{"formula": "BaYAgSe3", "sg": "Cmcm", "xc": "PET-MAD-S 1.6+D3(BJ) (machine-learned potential)", "cell volume per atom [A^3/atom]": 27, "expt.": "volume = 26.36 Å³/atom (diffraction)"}
{"formula": "Y3Au2Ga", "sg": "P4/mmm", "case": "uniaxial [100] strain of +0.75%", "xc": "DFT (r2SCAN)", "unit-cell parameter c [Å]": 10.77, "D_calc [g cm⁻³]": 8.777, "average nearest-neighbor distance ⟨d_NN⟩ [Å]": 3.093, "shortest Ga–neighbor distance in the first coordination shell [Å]": 3.100, "longest Ga–neighbour distance in the first coordination sphere [Å]": 3.100, "average transverse strain [%]": -0.253}
{"formula": "CdZn2O3", "sg": "P3m1", "xc": "TM", "cell volume per atom [A^3/atom]": 13}
{"formula": "AgNaCdSiS4", "sg": "I-4", "xc": "hybrid DFT (HSE06)", "B_0 [GPa]": 49}
{"formula": "TiMoS4", "sg": "R3m", "case": "-1.6% uniaxial strain along [1-100]", "xc": "r²SCAN+D3(BJ)", "remark": "without LO-TO splitting", "top zone-centre optical mode [cm⁻¹]": 458}
{"formula": "wurtzite cadmium selenide", "sg": "P63mc", "xc": "PET-OMat-S (machine-learned potential)", "cell volume per atom [A^3/atom]": 30, "expt.": "volume = 28.05 Å³/atom (diffraction)"}
{"formula": "Mg3Zn2", "sg": "Immm", "xc": "hybrid DFT (HSE06)", "cell volume per atom [A^3/atom]": 20}
{"formula": "15R-zinc sulfide", "sg": "R3m", "xc": "DFT (r2SCAN)", "remark": "without LO-TO splitting", "top zone-centre optical mode [cm⁻¹]": 341, "expt.": "ZnS (F-43m): highest zone-centre phonon = 276.9 cm⁻¹ (inelastic neutron scattering at room temperature)"}
{"formula": "Cd5S2Se2Te", "sg": "I-4m2", "xc": "PET-OMat-S (machine-learned potential)", "formation enthalpy [eV per atom]": -0.6}
{"formula": "tetragonal cesium azide", "sg": "I4/mcm", "xc": "DFT (LDA)", "remark": "doubtful: it includes the strain energy of another functional's geometry", "formation enthalpy [eV per atom]": -0.4, "expt.": "formation enthalpy = -20 kJ/mol, or -0.0518 eV/atom (tetragonal)"}
{"formula": "Cu2ZnSnS2TeSe", "sg": "Cm", "xc": "hybrid DFT (HSE06)", "ΔE_mix vs. Fmm2 Cu2ZnSnS2Se2 and Fmm2 Cu2ZnSnS2Te2 [meV/atom]": 1.860}
{"formula": "FeAsS4", "sg": "C2/m", "xc": "r²SCAN+rVV10+SOC", "remark": "not the ground state", "density of states within about 0.2 eV of the Fermi energy [states/eV per atom]": 0.044, "highest spin magnetic moment among all atomic sites [Bohr magnetons]": 1.190, "largest orbital moment magnitude on any atom [Bohr magnetons]": 0.032}